Simulation summary

We ran PBE+U on Lu4GdNi19B6 (P6/mmm, hexagonal) and found that its maximum spin magnetic moment on a single atom is 6.890 μ_B. We ran LDA on BaAl2TiO6 (R32, rhombohedral) and found that its mean atomic volume is 10 A^3/atom. We ran PBEsol on Fe8PtNi3 (P-3m1, trigonal) and found that its electronic DOS in a window of about ±0.4 eV centered on the Fermi energy is 1.131 states/eV per atom, its spin polarization near the Fermi level is -46.35 % and its maximum spin magnetic moment on a single atom is 2.627 μ_B. We ran HSE06 on gamma-GaSe (R3m) and found that its calculated Eg^dir is 1.544 eV. When it is measured, the band gap is 2.1 eV (Photoluminescence). When MoMnO4 (Cmmm, orthorhombic) is calculated with PBEsol, the density is 5.967 g/cm^3, the average nearest-neighbour interatomic distance is 1.905 Å, the a is 6.424 Å, the unit-cell parameter b is 6.611 Å, the lattice parameter c is 2.816 Å and the ⟨d⟩ from the Mo site to its 6 NNs is 1.973 Å. As measured, MoMnO4 (monoclinic, C2/m) has a density of 4.05 g/cm³ (298 K). When InAlSe3 (Cm) is calculated with PBE+D3(BJ), the mean first-shell distance at the Se site is 2.679 Å. When PdCo5 (P-6m2, hexagonal) (+2.4% equibiaxial strain in (11-20)) is calculated with LDA, the total magnetic moment per atom is 1.4 μB per atom. We ran rev-vdW-DF2 on lithium metathioborate (P3m1, trigonal) (+1% [0001] uniaxial strain) and found that its mh* (harmonic average over directions) is 0.863 m₀, its strain energy is 0.555 meV atom⁻¹ and its uniaxial stress (+ tensile, − compressive) is 1.170 GPa. When La2Ir2Ga3Sb3 (Cm, monoclinic) is calculated with vdW-DF-cx (remark: doubtful: it includes the strain energy of another functional's geometry), the formation enthalpy is -0.6 eV per atom. When Ta3WVC5 (Imm2, orthorhombic) is calculated with PBEsol, the mean atomic volume is 10 A^3/atom. We ran optB86b-vdW on CdSiN2 (P-6m2, hexagonal) (using the HgSiN2 cell parameters) and found that its calculated bandgap is 0.0 eV. We ran HSE06@PBE on strontium hafnium oxide (Amm2, orthorhombic) and found that its calculated Eg^dir is 5.892 eV. In the lab, SrHfO3 (Pnma) shows a band gap of 6.1 eV (film, spectroscopic ellipsometry). We ran PBE on PbSiGe2 (P1, triclinic) (P1 configuration, 58% heteroatomic pairs) and found that its calculated bandgap is 0.0 eV. When Ni2In3 (P-3m1, trigonal) (at 6 gigapascals) is calculated with PBEsol, the mean atomic volume is 17 A^3/atom. As measured, Ni2In3 (P-3m1) at ambient pressure has a volume of 17.65 Å³/atom (diffraction). When WMoS2Se2 (P-6m2, hexagonal) is calculated with PET-OMAD-S+D3(BJ) (machine-learned potential), the lowest Γ-point phonon frequency excluding acoustic modes (imaginary reported as negative) is 36.49 cm-1. When PbSnTe2 (Pmma, orthorhombic) (+0.5% equibiaxial strain in (001)) is calculated with r2SCAN, the maximum first-shell Sn–neighbour separation r_max is 3.235 Å and the lattice strain perpendicular to the (001) planes is -0.559 %. We ran PBE on ordered Hf0.5Zr0.5N (P4/mmm, tetragonal) and found that its lowest Γ-point phonon frequency excluding acoustic modes (imaginary reported as negative) is 166.2 cm-1. We ran PET-MAD-S 1.6 (machine-learned potential) on diamond cubic elemental silicon (Fd-3m, cubic) and found that its shear modulus (VRH average) is 56.01 GPa, its aggregate Young's modulus Y (VRH) is 138.2 GPa and its E − E(R-3) is -223.4 meV atom⁻¹. Experiment gives Si (Fd-3m) a shear modulus of 65 GPa and a Young's modulus of 162 GPa. We ran PBEsol on AlN (Fm-3m) (at 1.5 GPa) and found that its a is 4.037 Å, its density is 4.137 g/cm^3, its average nearest-neighbour interatomic distance is 2.019 Å, its shortest N–X distance (X in the first shell) is 2.019 Å, its maximum first-shell N–neighbour separation r_max is 2.019 Å and its volume change is -0.558 %. When AlN (hexagonal, P63mc) at ambient pressure is measured, the density is 3.26 g/cm³ (theoretical). When AlN (rock-salt (B1), Fm-3m) at ambient pressure is measured, a = 4.045 Å (X-ray powder diffraction). We ran SevenNet-l3i5 (machine-learned potential) on CaCuZrO4 (I4mm, tetragonal) (remark: without LO-TO splitting) and found that its highest-frequency Γ mode without LO–TO splitting is 638 cm-1. We ran PBE+D3(BJ) on demicheleite-(Cl) (BiSCl) (Pnma) (+3% uniaxial strain along [010], other dimensions held) and found that its calculated bandgap is 1.7 eV. As measured, unstrained BiSCl (Pnma) has a band gap of 1.9 eV (powder). We ran PBE on Cd2AsCl (P-6m2, hexagonal) and found that its electronic DOS in a window of about ±0.2 eV centered on the Fermi energy is 0.272 states/eV per atom and its mean magnitude of the group velocity on the Fermi surface is 3.760 10⁵ m/s. When CoAl6 (I4/mmm, tetragonal) is calculated with PBE, the electronic DOS in a window of about ±0.2 eV centered on the Fermi energy is 0.431 states/eV per atom. We ran PBEsol on SnWO5 (Pm, monoclinic) (-0.75% equibiaxial strain in (001)) and found that its strain energy is 1.667 meV atom⁻¹ and its average of the two in-plane principal stresses (tension taken as positive) is -2.208 GPa.